Q: What does GGA-PBEsol give for PbZn4Se5 (R3m)?
A: The volume is 24.9 Å^3/atom.

Q: What does PET-MAD-S 1.6 (machine-learned potential) give for Ga4AsP3 (P-43m) (+1.2% uniaxial strain along [110])?
A: The volume is 21.0 Å^3/atom.

Task: estimate the revPBE result for B2 MnPd (remark: not the ground state).
Answer: volume 15.6 Å^3/atom
As measured, it has a volume of 15.63 Å³/atom (diffraction).

Q: What does EAM (force field) give for CsCl-type titanium aluminide?
A: The volume is 17.6 Å^3/atom.